Crystal & Symmetry & System & Theory & Remark & Result & experiment \\
\hline
CaBi$_2$ & #63 & - & AM05 & - & density of states within about 0.2 eV of the Fermi level 0.374 states/eV per atom & - \\
PS & #15 & at p = 3 GPa & PET-MAD-S 1.6+D3(BJ) (machine-learned potential) & - & volume 20.1 Å³ per atom & PS (C2/c) at ambient pressure: volume = 23.57 Å³/atom (diffraction) \\
Mg$_5$InAl & #123 & - & DFT-r2SCAN & - & resistivity from phonons at 300 K (in the basal plane) 9.694 μΩ cm; resistivity from phonons at 300 K (along c) 8.864 μΩ cm; electron-phonon coupling constant λ 0.351; electrons' mean free path at 300 K 15.03 nm & - \\
InAl$_2$As$_2$Bi & #156 & - & SevenNet-0 (machine-learned potential) & - & volume 28.7 Å³ per atom & - \\
alpha-quartz GeO$_2$ & - & +3% biaxial strain parallel to (0001) & DFT-HSE06 & - & volume 14.7 Å³ per atom & unstrained GeO2 (P3221): volume = 13.53 Å³/atom (diffraction) \\
MgV2I6 & C2/m & - & HSE06+D3(BJ) & - & volume 30.9 Å³ per atom & - \\
AgNi2VS4 & P-42m & - & DFT (LDA) & doubtful: it includes the strain energy of another functional's geometry & formation energy -0.62 eV per atom & - \\
SrCaBi$_4$O$_8$ & #8 & - & MACE-MPA-0+D3(BJ) (machine-learned potential) & - & volume 17.8 Å³ per atom & - \\
Mg$_4$HgO$_5$ & #87 & - & SevenNet-0 (machine-learned potential) & - & volume 10.9 Å³ per atom & - \\
BaSrAl$_2$Ga$_2$O$_8$ & #147 & - & DFT-r2SCAN & - & volume 14.1 Å³ per atom & - \\
CrRh3 & Pm-3m & - & DFT-HSE06 & doubtful & density of states within about 0.2 eV of the Fermi level 0.659 states/eV per atom; spin polarisation near the Fermi level 14.12 %; largest spin moment on one atom 3.290 μB & - \\
Sc$_2$GaAlN$_4$ & #10 & -1% [100] uniaxial strain & DFT-r2SCAN & - & lattice constant a 5.200 Å; lattice constant b 3.090 Å; lattice constant c 5.327 Å; density 4.987 g/cm³; mean distance to the nearest neighbour 2.121 Å; shortest distance from Sc to its first shell of neighbours 2.174 Å & - \\
Rb$_2$H$_2$S & #15 & - & PET-MAD-S 1.6 (machine-learned potential) & - & volume 24.0 Å³ per atom & - \\
PbSi$_3$Ge$_4$ & #156 & - & DFT-r2SCAN & - & calculated band gap 0.00 eV & - \\
SrAl$_4$O$_7$ & #15 & +1% [010] uniaxial strain & DD-r2SCANH & - & calculated band gap 7.67 eV & SrAl4O7 (C2/c): optical gap = 5.11 eV (powder, doped with 15% Dy3+, combustion synthesis, UV absorption) \\
SnGe$_7$C$_4$ & #156 & +0.5% [11$\bar{2}$0] uniaxial strain & DFT-r2SCAN & - & lowest optical phonon at the zone centre (negative if imaginary) 45.53 cm⁻¹ & - \\